Simulation summary

At the LDA level, AuAlS2 in I-42d shows a volume of 20.0 Å³ per atom.
According to MACE-MPA-0 (machine-learned potential), TaVCB in P6̄m2 has a volume of 12.6 Å³ per atom.
According to PBEsol, the nickel tin antimonide Ni₂SnSb in P6̄m2 has a volume of 16.7 Å³ per atom.
At the HSE06 level, the lanthanum tin germanide La₄SnGe₃ in Cm (-1% (010) biaxial strain) shows a volume of 27.8 Å³ per atom.
At the LAK level, the Ti-W compound TiW₃ in P4/mmm shows a volume of 16.4 Å³ per atom.
At the PBEsol level, tetragonal strontium molybdate shows a volume of 14.4 Å³ per atom. Measurements on it find a volume of 14.71 Å³/atom (diffraction).
According to HSE06, LiVS3 in P1 has a volume of 23.0 Å³ per atom.
According to MACE-MPA-0 (machine-learned potential), the Sc-Ni-In compound ScNi₄In in Cmmm has a volume of 14.6 Å³ per atom.
According to HSE06, the Sr-Mg-La compound SrMgLa₂ in Fm3̄m has a volume of 37.5 Å³ per atom.
At the LDA level, TeSe2 in C2 (-1.5% biaxial strain in the (010) plane) (remark: doubtful: it relaxed to a cell whose proportions differ from the given one's by over 8%) shows a volume of 25.0 Å³ per atom.
According to PET-OMat-S (machine-learned potential), Ge₂N₂O in Cmc2₁ (+0.8% (001) biaxial strain) has a volume of 14.5 Å³ per atom. Experimentally, unstrained Ge2N2O (Cmc21) has a volume of 13.68 Å³/atom (diffraction).
At the r²SCAN level, indium tantalate in I4₁/a shows a volume of 11.4 Å³ per atom. When InTaO4 (P2/c) is measured, the volume is 11.98 Å³/atom (diffraction).